DFT results

At the r2SCAN+rVV10 level, As2 In2 Sr1 (P6<sub>3</sub>/mmc) shows a formation energy of -0.80 eV per atom.
At the DFT-r2SCAN level, the (150) surface of Ti3GaC (Cmcm) shows a surface energy of 2.22 J/m².
According to DFT-r2SCAN, B1 Mo1 Ti1 (Cmcm) has a density of 7.04 g/cm³, an energy above competing phases of 3 meV/atom, a cohesive energy of 6.13 eV/atom and a states at Fermi level of 0.47 per eV per atom.
According to r2SCAN+rVV10, the (2-12) surface of Hg8Bi (P-1) has a surface energy of 0.52 J/m².
According to DFT-r2SCAN, inverse spinel NiGa<sub>2</sub>O<sub>4</sub> (Imma) has a shear modulus of 92 GPa and a Young's modulus of 241 GPa.
According to r2SCAN+rVV10, a (110)-oriented In2 Sn1 Te1 surface (I-42d) has an ionization potential of 4.66 eV.
At the strained cells' levels (r2SCAN, without spin-orbit coupling) level, Cd4 S1 Se1 Te2 (I-42m) shows a holes' deformation potential of 1.9 eV.
According to DFT-r2SCAN, Ga1 Sb3 Ta2 (P-4m2) has a shear modulus of 83 GPa and a Young's modulus of 205 GPa.
At the the bands' velocities (r2SCAN, with PBEsol's spin-orbit correction) level, C15 HfNi<sub>2</sub> (Fd-3m) shows a plasma energy in r2SCAN, with any correction for spin-orbit coupling of 2.99 eV.
At the DFT-r2SCAN level, a (102)-oriented Hf1 O4 Ti1 surface (P2<sub>1</sub>2<sub>1</sub>2) shows an ionization potential of 7.83 eV.
At the DFT-r2SCAN level, PtGaGe (F-43m) shows a formation energy of -0.49 eV per atom.
According to DFT-r2SCAN, MnRhAs (P-62m) has a largest atomic moment of 3.94 μB, a magnetisation of 0.00 T, a size of the spin polarisation at Fermi level of 0.00 % and a lead of parallel spins over the best other order of -15 meV per magnetic atom. Experimentally, it has an ordered moment of 3.55 μB (hexagonal Fe2P-type, for Mn, 6 K, neutron diffraction).
At the DFT-r2SCAN level, Ruddlesden–Popper Sr<sub>4</sub>Ti<sub>3</sub>O<sub>10</sub> shows a lattice thermal conductivity in its best direction at 300 K by the Boltzmann equation in r2SCAN of 4.89 W/(m K).
At the DFT-HSE06 level, Li2BeI4 (Pnma) shows a theoretical band gap of 5.05 eV.
According to DFT-r2SCAN, the (110) surface of K2TbCl5 (Pnma) has a surface energy of 0.23 J/m².
At the DFT-r2SCAN level, Ca6Mg2O (Fm-3m) shows a resistivity at 300 K of a square wire 8 nm wide in r2SCAN, with any correction for spin-orbit coupling of 48.0 μΩ cm, a Drude lifetime of the electrons at 300 K in r2SCAN, with any correction for spin-orbit coupling of 15.3 fs, a phonon-limited resistivity at 77 K by Ziman's formula of 5.90 μΩ cm, a plasma energy in r2SCAN, with any correction for spin-orbit coupling of 3.03 eV, a rise of the phonon-limited resistivity with temperature at 300 K in r2SCAN, with any correction for spin-orbit coupling of 0.357 % per K and a ratio of the highest to the lowest resistivity by direction in r2SCAN, with any correction for spin-orbit coupling of 1.00.